Simulation summary

At the DFT (PBE) level, Mn6Rh7Ga16 [Fm-3m] shows a maximum local spin moment of 3.380 Bohr magnetons.

According to r2SCAN meta-GGA, Cr3FeO6 [Cmc21] has a maximum local spin moment of 3.980 Bohr magnetons.

At the HSE06 hybrid DFT level, NaVP2S7 [C2] shows a maximum local spin moment of 1.894 Bohr magnetons.

According to PBE+U, Fe6WO12 [P1] has a maximum local spin moment of 4.290 Bohr magnetons.

According to rSCAN, K6IrCrF12 [R-3m] has a maximum local spin moment of 2.746 Bohr magnetons.

According to DFT-LDA, manganese chloride [C2/m] (under biaxial strain of -1.2% in the (001) plane) has a maximum local spin moment of 4.249 Bohr magnetons, a strain energy of 1.484 meV atom⁻¹ and an average in-plane stress (tensile positive) of -1.006 GPa.

According to PBE+U, Ca4ZrCr3O12 [Cmmm] has a maximum local spin moment of 2.060 Bohr magnetons.

At the r2SCAN+rVV10 level, MoVTe4 [P-6m2] shows a maximum local spin moment of 1.205 Bohr magnetons.

According to revPBE, CeIr2Ga2 [I4/mmm] has a maximum local spin moment of 0.604 Bohr magnetons.

At the DFT (PBEsol) level, NiCu [Pmmn] shows a maximum local spin moment of 0.240 Bohr magnetons and an energy difference ΔE with respect to the P-6m2 ordered configuration of 8.064 meV atom⁻¹.

According to PBE+U, Gd2Ir3Si5 [Ibam] has a maximum local spin moment of 6.900 Bohr magnetons.

At the DFT-LDA level, cubic Sr2NiWO6 [Fm-3m] shows a maximum local spin moment of 1.543 Bohr magnetons. Measurements on Sr2NiWO6 (I4/m) find an ordered moment of 1.9 μB (for Ni, give or take 0.2, at 1.5 K, by neutron diffraction, on a powder).